Simulation summary

Task: estimate the r²SCAN result for HgSr2B2O6 (R-3m) (-2% biaxial strain in the (0001) plane).
Answer: average volume per atom 12.9 Å³/atom

Task: estimate the HSE06+D3(BJ)-ATM result for TiSiC2 (R3m).
Answer: calculated smallest direct gap 2.235 eV

Task: estimate the DFT-LDA result for Fe2PtPd (I4/mmm).
Answer: magnetic moment 1.65 Bohr magnetons per atom

Q: What does MACE-MPA-0+D3(BJ) (machine-learned potential) give for MoSSe (P63mc) (+1.6% biaxial strain in the (0001) plane)?
A: The average volume per atom is 19.3 Å³/atom.

Experimentally, MgZnO2 (alloy, P63mc) has a band gap of 4.5 eV (film).
Q: What does HSE06@PBE give for MgZnO2 (P3m1) (-0.75% biaxial strain in the (0001) plane)?
A: The calculated band-gap energy is 3.59 eV.

Q: What does rev-vdW-DF2 give for BiSb3SeTe5 (Cm) (remark: doubtful: it relaxed to a cell whose proportions differ from the given one's by over 8%)?
A: The ΔHf is -0.18 eV/atom.

Task: estimate the GGA-PBE result for Ta2CN (P-6m2) (-1.2% uniaxial strain along [0001]).
Answer: frequency of the lowest Γ-point optical mode (negative values denote imaginary frequencies) 127.9 1/cm

Task: estimate the PW91 result for MnZnTiO4 (Imma) (remark: doubtful: it includes the strain energy of another functional's geometry).
Answer: ΔHf -2.16 eV/atom

Q: What does HSE give for a sheet of Re2S3Se?
A: The calculated band-gap energy is 0.00 eV.

In experiments on LiNiO2 (R-3m), the formation enthalpy is -593.2 kJ/mol (powder, 298 K, high-temperature oxide melt drop solution calorimetry).
Q: What does vdW-DF give for lithium nickel oxide (P4/mmm)?
A: The ΔHf is -1.34 eV/atom.

Task: estimate the GGA-PBEsol result for Ti2CSi (R-3m) (+0.8% biaxial strain in the (0001) plane).
Answer: cell parameter a 3.050 Å, unit cell dimension c 19.21 Å, theoretical density 4.371 g/cm^3, average nearest-neighbor distance 2.256 Å, minimum first-shell distance around Si 2.697 Å and longest Si bond length in the first coordination shell 3.050 Å

Task: estimate the DFT-LDA result for ordered Hf0.5Zr0.5O2 (P-4m2).
Answer: cell parameter a 3.547 Å, unit cell dimension c 5.107 Å, theoretical density 8.624 g/cm^3 and average nearest-neighbor distance 2.060 Å

As measured, unstrained MnPO4 (purpurite, Pnma) has a density of 3.4 g/cm³.
Q: What does GGA-PBE give for manganese(III) phosphate (Cmcm) (+1% biaxial strain in the (001) plane)?
A: The cell parameter a is 5.341 Å, the unit cell dimension b is 7.882 Å, the unit cell dimension c is 6.467 Å, the theoretical density is 3.657 g/cm^3, the average nearest-neighbor distance is 1.607 Å and the minimum first-shell distance around P is 1.541 Å.

Q: What does GFN1-xTB (tight binding) give for Ga5AlN6 (Cm) (remark: without LO-TO splitting)?
A: The ω_max(Γ) is 514 1/cm.

Task: estimate the r²SCAN result for ordered Sn0.5Si0.5O2 (Cc) (+2.4% uniaxial strain along [010], other dimensions held) (remark: doubtful).
Answer: mh* (harmonic average over directions) 3.688 m₀

Q: What does PET-OMat-S (machine-learned potential) give for MoReO6 (P4mm)?
A: The bulk elastic modulus is 161 GPa.